- Ca2Na2SeTeF2 [P4mm]: HISS elastic-constant Debye temperature TD 262.8 K
- MoPd3 [Pmm2]: PET-OMAD-S (machine-learned potential) bulk modulus B 224 GPa
- Ag2Zn3Al3 [R32]: OFR2 (remark: doubtful) density of states N(E) averaged over approximately EF ± 0.2 eV 0.177 states/eV per atom
- W2V3C5 [P-6m2]: GGA-PBEsol bulk resistivity at room temperature 55.5 μΩ·cm
- Nb3B2 [P4/mbm]: r²SCAN (remark: without LO-TO splitting) highest-frequency Γ mode without LO–TO splitting 651 cm-1
- zinc metavanadate (ZnV2O6) [C2], biaxial ε∥ = +1.5%, (100) plane: GGA-PBEsol volume per atom 13.8 A^3/atom
- YRh2B2 [Fddd], on the lattice of CaRh2B2: AM05 density of states N(E) averaged over approximately EF ± 0.2 eV 0.445 states/eV per atom
- α-silver aluminate: PET-OMat-S+D3(BJ) (machine-learned potential) volume per atom 11.1 A^3/atom [measured: AgAlO2 (P63/mmc): volume = 11.09 Å³/atom (diffraction)]
- InGa2Te2Se [Cm], -1.5% biaxial strain in the (001) plane: r²SCAN+D3(BJ) a-axis lattice constant 17.18 Å, b lattice parameter 4.009 Å, lattice parameter c 11.19 Å, theoretical density 5.388 g/cm3, mean NN distance 2.558 Å, shortest Se–neighbor distance in the first coordination shell 2.459 Å
- Cu2Al2SeSTe2 [C2]: r²SCAN theoretical band gap Eg 1.18 eV
- Pb2Mg2S3Se [R-3m]: PET-OMAD-S (machine-learned potential) elastic constant C44 45.96 GPa, ν (Hill average) 0.266, longitudinal wave speed cL in a polycrystal 4.238 km s⁻¹, isotropic aggregate VS 2.393 km s⁻¹, elastic-constant Debye temperature TD 282.9 K
- MoRu2Ni [P-6m2], at 1.5 gigapascals: r²SCAN+rVV10 volume per atom 13.2 A^3/atom
- nickel metasilicate (NiSiO3) [R-3]: HSE volume per atom 8.7 A^3/atom
- ordered Sn0.25Si0.75 [Pmma], uniaxial strain ε = -1% along [001]: HSE density of states N(E) averaged over approximately EF ± 0.2 eV 0.053 states/eV per atom
- Zn2SnSe2S2 [C2]: DFT-LDA Voigt–Reuss–Hill shear modulus 25.66 GPa, Hill-averaged Young's modulus 64.42 GPa, max. Γ phonon freq. (computed cell) 326.5 cm-1, mixing energy relative to Zn2SnSe4 and Zn2SnS4 in the I-42m structure 4.085 meV/atom, ν (Hill average) 0.255, longitudinal wave speed cL in a polycrystal 3.966 km s⁻¹
- CaAg5In [I-4m2]: PET-OMAD-S (machine-learned potential) elastic constant C44 18.64 GPa, ν (Hill average) 0.352, longitudinal wave speed cL in a polycrystal 3.663 km s⁻¹, isotropic aggregate VS 1.753 km s⁻¹, elastic-constant Debye temperature TD 217.9 K
- Cu2HgTiSe2Te2 [Fmm2]: AM05 (remark: doubtful: it includes the strain energy of another functional's geometry) formation enthalpy -0.31 eV/atom
- YLiAu4 [R3m]: r²SCAN density of states N(E) averaged over approximately EF ± 0.2 eV 0.495 states/eV per atom, free-carrier plasma energy averaged over all directions 3.243 eV, in-plane Drude plasma frequency 3.577 eV, Drude ħω_p (c-axis component) 2.442 eV, ρ × λ (directional average) 19.19 10⁻¹⁶ Ω m², basal-plane resistivity scaling figure of merit (ρ0λ) 15.77 10⁻¹⁶ Ω m²
- NbRh2Cu [P4/mmm]: OFR2 theoretical band gap Eg 0.00 eV
- Ti3Ru4Cu [R-3m]: HSE (remark: doubtful: it includes the strain energy of another functional's geometry) formation enthalpy -0.65 eV/atom
- Hf3PtS3Se5 [P3m1], biaxial ε∥ = +1%, (0001) plane: r²SCAN+rVV10 volume per atom 23.5 A^3/atom
- Ni2In-type CaH2 [P63/mmc], started as Cmcm: r²SCAN formation enthalpy -0.61 eV/atom [measured: CaH2 (Pnma): formation enthalpy = -186.2 kJ/mol (298 K)]
- Hf2Ta3VC6 [P3m1]: LDA (VWN) density of states N(E) averaged over approximately EF ± 0.4 eV 0.318 states/eV per atom
- cubic spinel zinc gallate, uniaxial strain ε = +3% along [110]: SevenNet-0+D3(BJ) (machine-learned potential) lowest optical phonon frequency at Γ (imaginary shown as negative) 106.7 cm-1
- chalcopyrite zinc tin phosphide: PET-OMat-S+D3(BJ) (machine-learned potential) volume per atom 22.3 A^3/atom
- MgSc2C [R-3m], in the MgSc2O lattice: r²SCAN mean NN distance 2.471 Å, avg. NN distance at the C site (6 neighbors) 2.229 Å
- Ca2SnGeSe4 [P2/m]: DFT-LDA (remark: doubtful: it includes the strain energy of another functional's geometry) formation enthalpy -1.14 eV/atom
- PbGe3 [P-4m2]: PET-OMat-S (machine-learned potential) bulk modulus B 46 GPa
- AcLaTl2SeS3 [Pm]: SG4 max. Γ phonon freq. (computed cell) 234.1 cm-1, mixing energy relative to AcLaTl2Se4 and AcLaTl2S4 in the P2/m structure -1.256 meV/atom
- CuInSn2O6 [R3]: MACE-MPA-0 (machine-learned potential) lowest optical phonon frequency at Γ (imaginary shown as negative) 78.98 cm-1
- MgInAlSe2S2 [C2]: GGA-PBEsol formation enthalpy -0.92 eV/atom
- ferruccite (sodium tetrafluoroborate) [Cmcm]: GGA-PBEsol (remark: without LO-TO splitting) highest-frequency Γ mode without LO–TO splitting 1085 cm-1